Calculated properties

Calculations on Fe$_{2}$InAgTe$_{4}$ (I$\bar{4}$2m, #121) (-1.5% equibiaxial strain in (001)) with GGA-PBEsol yield a volume of 29 Å³ per atom. With RPBE, we obtain for TaSbV$_{2}$O$_{10}$ (P4, #75) (+1.6% equibiaxial strain in (001)) (remark: doubtful) a hole mass (harmonic mean over directions) of 1.933 m_e. Calculations on In3GaSe3S (P3m1) (at 1 GPa) with r²SCAN+D3(BJ) yield a calculated band gap of 1.0 eV. With GGA-PBE, we obtain for InZnAu$_{2}$ (P$\bar{6}$m2, #187) (P = 0.5 GPa) a density of states within about 0.4 eV of the Fermi level of 0.342 states/eV per atom. With GGA-PBEsol, we obtain for Ga$_{6}$InAs$_{7}$ (R3m, #160) (P = 4 GPa) a change in volume of -5.194 %. Calculations on ZrSSe (P3m1) with PET-OMAD-S+D3(BJ) (machine-learned potential) yield a bulk modulus of 47 GPa. Calculations on Ni$_{2}$PdSi$_{3}$ (P4mm, #99) with MACE-MPA-0 (machine-learned potential) yield a bulk modulus of 155 GPa. With HSE, we obtain for Pb$_{4}$SeTe$_{3}$ (R$\bar{3}$m, #166) (uniaxial strain ε = +1.5% along [11$\bar{2}$0]) a calculated smallest direct gap of 1.150 eV. With rigid-ion Morse (force field), we obtain for SnZrBa$_{2}$O$_{6}$ (Fm$\bar{3}$m, #225) (uniaxial strain ε = +1.5% along [111]) a volume of 14 Å³ per atom. With rSCAN, we obtain for AlGaP2 (P-4m2) (-2.25% uniaxial strain along [110]) a lowest optical phonon at the zone centre (negative if imaginary) of 129.1 cm⁻¹. Calculations on Mo$_{2}$Se$_{3}$Te (Pmn2$_{1}$, #31) with HSE yield a calculated band gap of 1.2 eV. Experiment gives Mo2Se3Te (alloy, P63/mmc) an optical gap of 1.42 eV (1 layer, photoluminescence peak). With r²SCAN, we obtain for Cd₃SSeTe (P3m1) ((0001)-plane biaxial strain: +1.5%) a volume of 30 Å³ per atom. Calculations on Nb$_{5}$VC$_{6}$ (R32, #155) (P = 3 GPa) with rSCAN yield a density of states within about 0.4 eV of the Fermi level of 0.727 states/eV per atom. Calculations on VZn$_{4}$N$_{4}$ (P$\bar{4}$3m, #215) with HSEsol yield a calculated band gap of 0.0 eV. Calculations on vacancy-ordered double perovskite SnCs$_{2}$I$_{6}$ with GGA-PBE (remark: without LO-TO splitting) yield a highest zone-center phonon of 150 cm⁻¹. Calculations on gamma-CuI with HSE yield a calculated smallest direct gap of 2.679 eV. Measurements on CuI (F-43m) find a band gap of 3.0 eV (approximate).